First-principles data

Li2Co2GeS5 in C2 by a study of an altermagnet's splitting in HSE06 (with PBEsol's k-mesh correction) → mean altermagnetic splitting in HSE06 0.064 eV
MnSb2O6 (manganese(II) antimonate) in P-31m, start: r²SCAN by spin-polarised G0W0 from r2SCAN (with PBEsol+U's spin-orbit coupling added) → band gap by G0W0 from r2SCAN with spin-orbit coupling 3.26 eV, splitting of the conduction edge between the spins by G0W0 from r2SCAN with spin-orbit coupling 0.00 eV, margin from the conduction edge up to the lowest empty d level by G0W0 from r2SCAN with spin-orbit coupling 2.97 eV
SbOSeCl7 in P1 by r2SCAN+D4 → volume 26.9 Å³/atom
ZrPtBe2 in Fm-3m by DFT-r2SCAN → volume 13.0 Å³/atom
HgTe (mercury(II) telluride) in I41/amd by r2SCAN+D4 → magnetic moment 0.00 μB/atom
Cs2Sn2S5 in C2/c by r2SCAN+rVV10 → magnetic moment 0.00 μB/atom
TbRhBi in Pnma, NSP calculation by DFT-r2SCAN → density 11.61 g/cm³, states at Fermi level 0.508 per eV per atom
Na2S2O7 in P1 by DFT-PBEsol → density 2.08 g/cm³ [experimental value: Na2S2O7 (P-1): density = 2.66 g/cm³ (298 K)]
Ca4YO(BO3)3 (calcium yttrium oxoborate) in Cm by DFT-r2SCAN → formation energy -3.24 eV/atom
SrLaCuCoO5 in Pmm2, transition: Néel by PBE+U linear response → Curie-Weiss temperature by linear response -705 K, magnon bandwidth by linear response 594 meV, magnon speed by linear response 73.8 km/s
BaAu2Zn3 in Cmcm by DFT-r2SCAN → formation energy -0.49 eV/atom
FeMo2O7 in P63/m by r2SCAN+U → density 3.12 g/cm³
TlSbTe2 (thallium antimony ditelluride) in R-3m by DFT-r2SCAN → volume 34.2 Å³/atom [experimental value: volume = 32.93 Å³/atom (diffraction)]
Mn8Al9Si7 in P4mm by DFT-r2SCAN → density 5.05 g/cm³, energy above competing phases 31 meV/atom, cohesive energy 4.07 eV/atom, states at Fermi level 0.38 per eV per atom
RbI2Cl in P213 by r2SCAN+rVV10 → bulk modulus 11 GPa
BaGdMnAsTe2 in Cmcm by DFT-r2SCAN → volume 30.9 Å³/atom